Simulation summary

Crystal & Symmetry & System & lab value & Theory & Remark & Result \\
\hline
monoclinic ordered W0.5Mo0.5SSe & Pm & under biaxial strain of -4.5% in the (001) plane, other dimensions fixed & - & revPBE & - & orientationally averaged effective hole mass (harmonic average) 0.935 m0 \\
rock-salt ZnTe & Fm-3m & - & ZnTe (F-43m): volume 28.08 Å³/atom (diffraction) & GGA-PBEsol & - & volume 22.6 Å³ per atom \\
tetragonal ordered Ge0.8Sn0.2Se & I4/mmm & - & - & PET-OMat-S (machine-learned potential) & without LO-TO splitting & highest phonon wavenumber at q = 0 (without LO–TO splitting) 172 1/cm \\
tetragonal Ni9Al2Ge & P4/mmm & (100) biaxial strain, ε = +2.25% & - & SevenNet-l3i5 (machine-learned potential) & - & total energy per atom referenced to zero strain 6.494 meV/atom; ⟨σ∥⟩ (tension positive) 3.880 GPa \\
rhombohedral Ge7S3Se4 & R3m & R3m-ordered, unlike-pair fraction 14% & - & GGA-PBEsol & - & relative energy taking the R3m atomic ordering with 29% unlike-species pairs as zero 0.109 meV/atom \\
orthorhombic Sr2RuO2S2 & Imm2 & (001) biaxial strain, ε = +2% & - & GGA-PBEsol & - & total energy per atom referenced to zero strain 8.896 meV/atom; ⟨σ∥⟩ (tension positive) 3.876 GPa \\
cubic Au3Ge & Fm-3m & P = 10 GPa & - & r²SCAN & - & electronic DOS in a window of about ±0.2 eV centered on the Fermi energy 0.163 states/eV per atom; average vF 12.91 10⁵ m/s \\
tetragonal TiMoN & I41md & - & - & GGA-PBE & - & volume 12.2 Å³ per atom \\